Calculated properties

| compound | symmetry | system | measured | theory | result |
|---|---|---|---|---|---|
| CaMg2Sb2 | P-3m1 | +2% biaxial strain in the (0001) plane | - | HSE06@PBE | theoretical lowest direct bandgap 1.560 eV |
| Li2RhGa | F-43m | - | volume 13.72 Å³/atom (diffraction) | HISS | average volume per atom 13.0 Å³ per atom |
| CaAuO2 | C2/m | - | - | r2SCAN+D3(BJ)-ATM | lowest optical phonon frequency at Γ (imaginary shown as negative) 77.21 cm⁻¹; average ε∞ 7.013; zero-frequency electronic refractive index (directional average) 2.648 |
| Se2 Tl1 Y1 | R-3m | - | - | GLLB-SC | theoretical energy gap 2.44 eV |